Computed values

Calculations on In3GaAs4 (space group Amm2) (+4.5% biaxial strain in the (001) plane) with PBEsol yield a V/N of 29.6 Å³ per atom.
Calculations on Ti2Nb2C3 (space group No. 166) with MACE-MPA-0 (machine-learned potential) yield a V/N of 11.9 Å³ per atom.
Calculations on NS2 (space group P42nm) (at 8 GPa) with r²SCAN+D3(BJ) yield a V/N of 15.2 Å³ per atom.
Calculations on ordered Mg0.5Hg0.5S0.75Se0.25 (space group No. 35) with GAM yield a V/N of 26.4 Å³ per atom.
Calculations on GeC (space group No. 156) (-2% equibiaxial strain in (0001)) with rev-vdW-DF2 yield a V/N of 12.4 Å³ per atom.
With PET-OMAD-S (machine-learned potential), we obtain for CsAgBr2I (space group No. 139) a V/N of 33.0 Å³ per atom.
Calculations on UNi4Al (space group No. 216) (+2% equibiaxial strain in (001)) with MACE-MPA-0 (machine-learned potential) yield a V/N of 13.9 Å³ per atom.
Calculations on ScAuTe2 (space group No. 166) with SG4 yield a V/N of 25.1 Å³ per atom.
Calculations on Hf3TaAl2C2 (space group No. 164) (P-3m1-type order, 0% pairs of dissimilar atoms) with r2SCAN yield a V/N of 15.9 Å³ per atom.
With MACE-MPA-0 (machine-learned potential), we obtain for Mn2FeCo4Ni5 (space group No. 25) (-1.5% equibiaxial strain in (001)) a V/N of 11.2 Å³ per atom.
Calculations on ZrNi2Hg3 (space group No. 191) with r2SCAN yield a V/N of 18.6 Å³ per atom.
With SCAN+rVV10, we obtain for cubic perovskite AlBiO3 (space group Pm-3m) a V/N of 10.5 Å³ per atom.
With PET-OMat-S (machine-learned potential), we obtain for V4CrCo3 (space group P4/mmm) a V/N of 12.2 Å³ per atom.
With PBEsol, we obtain for Ti4AlN3 (space group P63/mmc) (+1.2% biaxial strain in the (0001) plane) a V/N of 11.3 Å³ per atom. Experimentally, unstrained Ti4AlN3 (P63/mmc) has a volume of 11.33 Å³/atom (diffraction).
Calculations on Ti2CoPd2Si4 (space group P-3m1) with HSE06 yield a V/N of 15.3 Å³ per atom.
With PBEsol, we obtain for ZrNb2VN4 (space group No. 10) (ferromagnetic configuration) a V/N of 10.4 Å³ per atom.